{"compound": "rock-salt silver chloride", "space_group": "Fm-3m, no. 225", "system": "+1.5% strain applied along the [001] axis", "method": "r2SCAN+D4", "remark": "without LO-TO splitting", "top zone-centre optical mode [1/cm]": 129, "measured": "unstrained AgCl (Fm-3m): highest zone-centre phonon = 105 cm⁻¹ (290 K, far-infrared reflection)"}